With PBE+D4, we obtain for arsenic triselenide (C2/m, #12) a volume of 23 Å³ per atom. As measured, it has a volume of 23.13 Å³/atom (diffraction).

With LDA, we obtain for ScInGa2O6 (R3, #146) a volume of 11 Å³ per atom.

With rev-vdW-DF2, we obtain for GaBN2 (Aem2, #39) a volume of 11 Å³ per atom.

With PBE, we obtain for Zr2Ni12GaSn11 (P-6m2) a volume of 16 Å³ per atom.

Calculations on bcc gallium (Im-3m, #229) with SevenNet-0 (machine-learned potential) yield a volume of 19 Å³ per atom. In experiments on Ga (Cmcm), the volume is 18.68 Å³/atom (257 K, diffraction).

Calculations on ordered Cd0.5Hg0.5S (P3m1, #156) (+2% [0001] uniaxial strain) with PET-MAD-S 1.6 (machine-learned potential) yield a volume of 26 Å³ per atom.

Calculations on Pt3Ni5Si4 (P3m1, #156) (+0.75% (10-10) biaxial strain) with PET-OMat-S (machine-learned potential) yield a volume of 13 Å³ per atom.

With rigid-ion Morse (force field), we obtain for magnesium zirconate (Amm2, #38) (remark: doubtful: it relaxed to a cell whose proportions differ from the given one's by over 8%) a volume of 14 Å³ per atom.

Calculations on Fe2MnNiB4 (Pm, #6) with MACE-MPA-0 (machine-learned potential) yield a volume of 8 Å³ per atom.

With PBE, we obtain for NaMgAs (P4/nmm, #129) (+0.75% [001] uniaxial strain) a volume of 23 Å³ per atom. When unstrained NaMgAs (P4/nmm) is measured, the volume is 23.26 Å³/atom (diffraction).

With WC, we obtain for Sr2BiTaO6 (Amm2, #38) (-1% (010) biaxial strain) a volume of 17 Å³ per atom.

With PBEsol, we obtain for Cu2GaAlO4 (Pnnm, #58) (-3% (001) biaxial strain) a volume of 10 Å³ per atom.

With optB88-vdW, we obtain for cubic perovskite potassium cadmium fluoride a volume of 17 Å³ per atom. As measured, KCdF3 (Pnma) has a volume of 16.13 Å³/atom (diffraction).

With PET-MAD-S 1.6 (machine-learned potential), we obtain for cupric oxide (P4_2/mmc, #131) (at 8 GPa) a volume of 10 Å³ per atom. In experiments on CuO (C2/c) at ambient pressure, the volume is 10.13 Å³/atom (diffraction).

Calculations on FeCo2 (R3m, #160) (+3% (10-10) biaxial strain) with PBEsol yield a volume of 11 Å³ per atom.

With r²SCAN, we obtain for rocksalt potassium bromide (at 1 GPa) a volume of 34 Å³ per atom. Measurements on KBr (Fm-3m) at ambient pressure find a volume of 35.94 Å³/atom (diffraction).